Computed values

Q: What does r2SCAN meta-GGA give for ThUAu4 [No. 191]?
A: The maximum on-site magnetic moment is 2.52 Bohr magnetons, the J_s is 0.00 T, the modulus of the electron spin polarization P(E_F) is 0.0 % and the energy of the lowest non-ferromagnetic order relative to the ferromagnetic state is -51 meV per magnetic atom.

Task: estimate the r²SCAN+U result for LiLa2MnO6 [No. 148].
Answer: maximum on-site magnetic moment 2.54 Bohr magnetons, J_s 0.20 T, modulus of the electron spin polarization P(E_F) 100 % and energy of the lowest non-ferromagnetic order relative to the ferromagnetic state 33 meV per magnetic atom

Task: estimate the r²SCAN+U result for FeAlO(PO4) [No. 14] (remark: the magnetic order is undecided).
Answer: maximum on-site magnetic moment 3.41 Bohr magnetons, J_s 0.00 T and energy of the lowest non-ferromagnetic order relative to the ferromagnetic state 0.0 meV per magnetic atom

Task: estimate the r2SCAN meta-GGA result for La2VTcO6 [No. 14].
Answer: maximum on-site magnetic moment 1.78 Bohr magnetons, J_s 0.00 T and energy of the lowest non-ferromagnetic order relative to the ferromagnetic state -209 meV per magnetic atom

Task: estimate the r²SCAN+U result for Cs3Mo2Br9 [No. 160].
Answer: maximum on-site magnetic moment 2.25 Bohr magnetons, J_s 0.00 T and energy of the lowest non-ferromagnetic order relative to the ferromagnetic state -25 meV per magnetic atom

Q: What does r2SCAN meta-GGA give for Rb3Mn2O8 [R-3m]?
A: The maximum on-site magnetic moment is 0.41 Bohr magnetons, the J_s is 0.05 T, the modulus of the electron spin polarization P(E_F) is 100 % and the energy of the lowest non-ferromagnetic order relative to the ferromagnetic state is 15 meV per magnetic atom.

As measured, LaMn2Si2 (I4/mmm) has an ordered moment of 2.74 μB (for Mn, 4.2 K, neutron powder diffraction) and a saturation moment per atom of 0.616 μB (ThCr2Si2 type, powder, 4.2 K, at 20 kOe, Faraday method).
Task: estimate the r2SCAN meta-GGA result for LaMn2Si2 [No. 139].
Answer: maximum on-site magnetic moment 3.53 Bohr magnetons, J_s 0.00 T, modulus of the electron spin polarization P(E_F) 0.0 % and energy of the lowest non-ferromagnetic order relative to the ferromagnetic state -127.2 meV per magnetic atom

Q: What does r2SCAN meta-GGA give for AgCrZrS4 [No. 74]?
A: The maximum on-site magnetic moment is 2.78 Bohr magnetons, the J_s is 0.00 T and the energy of the lowest non-ferromagnetic order relative to the ferromagnetic state is -8 meV per magnetic atom.

Task: estimate the r²SCAN+U result for MnP2O7 [No. 12].
Answer: maximum on-site magnetic moment 2.57 Bohr magnetons, J_s 0.00 T and energy of the lowest non-ferromagnetic order relative to the ferromagnetic state -1 meV per magnetic atom

Task: estimate the r²SCAN+U result for KFeGeO4 [P321].
Answer: maximum on-site magnetic moment 3.65 Bohr magnetons, J_s 0.00 T and energy of the lowest non-ferromagnetic order relative to the ferromagnetic state -290 meV per magnetic atom

Q: What does r²SCAN+U give for Cs2LiFeF6 [P-3m1] (remark: the magnetic order is undecided)?
A: The maximum on-site magnetic moment is 4.07 Bohr magnetons, the J_s is 0.00 T and the energy of the lowest non-ferromagnetic order relative to the ferromagnetic state is 0.0 meV per magnetic atom.

Task: estimate the r²SCAN+U result for Li2MnVO4 [P2/m] (remark: the magnetic order is undecided).
Answer: maximum on-site magnetic moment 4.03 Bohr magnetons, J_s 0.94 T and energy of the lowest non-ferromagnetic order relative to the ferromagnetic state 1 meV per magnetic atom

Q: What does r²SCAN+rVV10 give for VBrCl [Pc]?
A: The maximum on-site magnetic moment is 2.48 Bohr magnetons, the J_s is 0.00 T and the energy of the lowest non-ferromagnetic order relative to the ferromagnetic state is -121 meV per magnetic atom.

Task: estimate the r2SCAN meta-GGA result for TiMnCo3Sn2 [No. 160].
Answer: maximum on-site magnetic moment 3.77 Bohr magnetons, J_s 0.00 T, modulus of the electron spin polarization P(E_F) 0.0 % and energy of the lowest non-ferromagnetic order relative to the ferromagnetic state -18 meV per magnetic atom

Task: estimate the r2SCAN meta-GGA result for EuRuSi [No. 129].
Answer: maximum on-site magnetic moment 6.82 Bohr magnetons, J_s 1.33 T, modulus of the electron spin polarization P(E_F) 60 % and energy of the lowest non-ferromagnetic order relative to the ferromagnetic state 42 meV per magnetic atom

Task: estimate the DFT (PBE) result for KMn3O6 [No. 63].
Answer: maximum on-site magnetic moment 2.24 Bohr magnetons, J_s 0.68 T, modulus of the electron spin polarization P(E_F) 100 % and energy of the lowest non-ferromagnetic order relative to the ferromagnetic state 0.0 meV per magnetic atom